formula & space group & system & method & remark & result & expt. \\
\hline
ordered Zr$_{2}$Zn$_{0.5}$Cd$_{0.5}$ & P4/nmm & - & PET-MAD-S 1.6 (machine-learned potential) & - & incompressibility 81 GPa & - \\
A15 iron & - & - & PET-OMat-S (machine-learned potential) & - & V/N 11.6 Å^3/atom & Fe (Im-3m): volume = 11.73 Å³/atom (diffraction) \\
ordered AlP$_{0.25}$As$_{0.75}$ & Amm2 & with the lattice vectors of Ga$_{4}$PAs$_{3}$ & r²SCAN & - & orientationally averaged effective hole mass (harmonic average) 0.288 m_e & - \\
CsKTi$_{2}$O$_{12}$I$_{2}$ & C2 & (001) in-plane biaxial strain of +0.8% & HSE06 & - & maximum first-shell K–neighbour separation r$_{max}$ 2.995 Å; ε$_{⊥}$ (normal to the (001) plane) -0.867 % & - \\
Ba$_{2}$SrAu & Pmmn & - & PET-OMat-S (machine-learned potential) & - & formation enthalpy -0.37 eV per atom & - \\
KAuCdS2 & P2/c & - & AM05 & doubtful: it includes the strain energy of another functional's geometry & formation enthalpy -0.64 eV per atom & - \\
Pd$_{7}$Ge & Fm$\bar{3}$m & - & HSE06 & - & calculated energy gap 0.00 eV & - \\
Mo2Re2S3Te5 & P3m1 & - & LDA & - & near-Fermi-level density of states (DOS, window half-width ≈ 0.4 eV) 0.472 states/eV per atom; largest local spin magnetic moment μ$_{spin}$ 0.000 μB & - \\
ordered InP$_{0.25}$Sb$_{0.75}$ & R3m & - & r²SCAN & - & V/N 32.8 Å^3/atom & - \\
cubic germanium monoselenide & - & - & MACE-MPA-0 (machine-learned potential) & - & formation enthalpy -0.22 eV per atom & GeSe (Pnma): formation enthalpy = -50.3 kJ/mol (298.15 K, fluorine combustion calorimetry) \\
LiIrGe$_{2}$O$_{6}$ & R3 & - & r²SCAN & - & calculated lowest direct bandgap 0.963 eV & - \\
C$_{14}$H$_{8}$Se$_{2}$ & P2$_{1}$/c & (100) in-plane biaxial strain of +1% & TASK & - & electron effective mass m* 2.48 m_e & - \\
MnCo$_{2}$Ga$_{3}$ & P4/mmm & pressure: 4 GPa & GGA-PBEsol & - & near-Fermi-level density of states (DOS, window half-width ≈ 0.2 eV) 0.429 states/eV per atom; spin polarisation of the electronic states near the Fermi level -6.16 %; largest local spin magnetic moment μ$_{spin}$ 2.250 μB; magnetocrystalline anisotropy energy (MAE, easy axis positive) 0.076 meV per atom; E$_{MCA}$/V (easy axis positive) 1.042 MJ/m³; μ$_{orb}$ of the most magnetic element 0.027 μB & - \\
AuAl & P2$_{1}$/m & ε_[001] = +1.5%, uniaxial & optB88-vdW & - & near-Fermi-level density of states (DOS, window half-width ≈ 0.2 eV) 0.238 states/eV per atom & - \\
Co3PdGe4 & C2/m & - & HSE06 & - & near-Fermi-level density of states (DOS, window half-width ≈ 0.2 eV) 0.237 states/eV per atom & - \\
Na2CeN2 & P-3m1 & - & PET-OMat-S (machine-learned potential) & - & lowest Γ-point phonon frequency excluding acoustic modes (imaginary reported as negative) 138.2 cm-1 & - \\
MgCd$_{4}$Zn$_{3}$Te$_{8}$ & P3m1 & - & MS-B86bl & - & electron effective mass m* 0.09 m_e & - \\
Ba$_{2}$AsTaO$_{6}$ & Fm$\bar{3}$m & - & LDA & - & formation enthalpy -2.82 eV per atom & - \\
C$_{4}$H$_{12}$Br$_{6}$O$_{4}$Ta$_{2}$ & P$\bar{1}$ & (001) in-plane biaxial strain of -4.5%, no out-of-plane cell relaxation & DD-RSH-CAM & - & calculated lowest direct bandgap 4.919 eV & - \\
Pb$_{3}$HfMn$_{2}$O$_{9}$ & P$\bar{3}$m1 & - & r²SCAN & - & net magnetic moment μ 0.00 μB per atom & - \\
Cd$_{2}$Mg$_{5}$S$_{4}$Se$_{3}$ & R3m & - & GGA-PBEsol & - & calculated energy gap 1.36 eV & - \\
InTaO4 & Cmcm & -2.4% biaxial strain in the (001) plane & GGA-PBEsol & - & V/N 14.4 Å^3/atom & unstrained InTaO4 (P2/c): volume = 11.98 Å³/atom (diffraction) \\
Sn$_{2}$ZrSe$_{5}$Te & P3m1 & - & rMS-RPBEl & doubtful: it includes the strain energy of another functional's geometry & formation enthalpy -0.57 eV per atom & - \\
Zr$_{4}$CN & Cmmm & - & MACE-MPA-0 (machine-learned potential) & without LO-TO splitting & maximum zone-center phonon frequency (no LO-TO splitting) 460 cm-1 & - \\